Computed values

crystal & space group & system & method & remark & result & experiment \\
\hline
Mo3Ta & Fm-3m, No. 225 & (110) surface, 8.9 Å thick layer & EAM (force field) & - & surface energy 2.21 J/m² & - \\
RhFe4Zr5 & P4/mmm, No. 123 & - & HSE03 & - & theoretical band gap 0.00 eV & - \\
1T-TaS2 & - & La_{Ta}, 1 out of 9 & r2SCAN+D3(BJ) & - & lattice constant a 3.475 Å; lattice constant c 5.866 Å; mean distance from the doped site to its 6 nearest neighbours 2.749 Å; change in volume per atom 5.668 % & - \\
V5Pd7 & C2/m & (110) surface, 10.3 Å film & HSE06 & - & density of states within about 0.2 eV of the Fermi level 0.571 states/eV per atom & - \\
Cu6PdPt5 & P2/m, No. 10 & (001) surface, 6.5 Å thick layer & HSE06 & - & theoretical band gap 0.00 eV & - \\
CrMnY4Mg2B2 & I4/mmm, No. 139 & - & MACE-MPA-0 (machine-learned potential) & - & shear modulus (Hill average) 29.04 GPa; Young's modulus (Hill average) 73.23 GPa; highest zone-centre vibration of the computed cell 502.1 cm⁻¹; Poisson's ratio (Hill average) 0.261; longitudinal speed of sound in a polycrystal 4.653 km/s; transverse speed of sound in a polycrystal 2.647 km/s & - \\
Al4AgCu5Co4 & P-1, No. 2 & - & r2SCAN & - & density of states within about 0.4 eV of the Fermi level 0.606 states/eV per atom & - \\
AlTi2 & P-62m, No. 189 & V_{Al}×, supercell size: 36 atoms & r2SCAN & - & density of states within about 0.4 eV of the Fermi level 0.853 states/eV per atom & - \\
MgZrIrCo & F-43m & Pt substituting for Co, 1 in 8 & PBEsol & - & density of states within about 0.4 eV of the Fermi level 0.450 states/eV per atom; spin polarisation near the Fermi level 5.01 %; largest spin moment on one atom 0.713 μB & - \\
ordered Ga0.875Al0.125Se0.875S0.125 & P3m1, No. 156 & Ga_{Se}× (site 6 of 7), supercell size: 48 atoms & LDA & doubtful & net spin moment of the cell 0.028 μB; largest spin moment on one atom 0.003 μB & - \\
Zr2TiVS8 & P2/m & Se substituting for S (site 4 of 4), 1 in 16 & rVV10 & - & density of states within about 0.4 eV of the Fermi level 0.297 states/eV per atom; spin polarisation near the Fermi level 66.40 %; net spin moment of the cell 2 μB; largest spin moment on one atom 1.282 μB & - \\
ZnCu3 & I4/mmm, No. 139 & Au_{Cu} (site 2 of 2), 1 out of 24 & r2SCAN & - & lattice constant a 3.616 Å; lattice constant c 7.421 Å; mean distance from the doped site to its 12 nearest neighbours 2.642 Å; change in volume per atom 1.837 % & - \\
delafossite AlAgO2 & R-3m, No. 166 & B_{Al}, 1 out of 7 & ωB97X & - & theoretical widest gap near the Fermi level 7.448 eV; theoretical gap between filled and empty levels 7.448 eV & undoped AlAgO2 (3-layer polytype, R-3m): band gap 3.2 eV (powder, diffuse reflectance) \\
HgCd2S2Se & Cmc21, No. 36 & (100) surface, 18.9 Å thick layer & HISS & - & theoretical band gap 2.11 eV & - \\
Mg2Zn3S5 & Imm2 & (100) surface, 7.7 Å film & r2SCAN & - & electron affinity 3.07 eV & - \\
MoZrSi & Pnma, No. 62 & (100) surface, 6.9 Å thick layer & HISS & - & theoretical band gap 0.00 eV & - \\
CuInSiTe4 & I-4 & Mn substituting for Cu, 1 in 5 & HISS & - & theoretical widest gap near the Fermi level 1.805 eV; net spin moment of the cell 4 μB; largest spin moment on one atom 4.578 μB & - \\
Nb4TaSe2S2 & C2/m, No. 12 & P_{S}, 1 out of 6 & PBEsol & - & density of states within about 0.4 eV of the Fermi level 0.503 states/eV per atom & - \\
ordered Sn0.1875Ge0.8125 & Cm, No. 8 & V_{Sn}× (site 2 of 3), supercell of 32 atoms, under tin-rich conditions & r2SCAN+SOC & doubtful: it includes the strain energy of another functional's geometry & formation energy 1.82 eV & - \\
Sn6Nb6Sr & P6/mmm, No. 191 & V_{Sn}× (site 2 of 3), supercell size: 26 atoms & optB88-vdW & - & density of states within about 0.4 eV of the Fermi level 0.726 states/eV per atom & - \\
ordered BaRuAs0.5P0.5 & Imma, No. 74 & - & HSE06 & - & theoretical band gap 0.00 eV & - \\
ZnGeSe & P3m1 & - & HSE06 & - & volume 19.9 Å³ per atom & - \\
Cu2SnTe3 & Imm2 & (100) surface, 6.5 Å film & LDA & - & density of states within about 0.2 eV of the Fermi level 0.432 states/eV per atom & - \\
Ga6InP2N2Sb3 & Cm, No. 8 & - & LDA & - & theoretical band gap 0.00 eV & - \\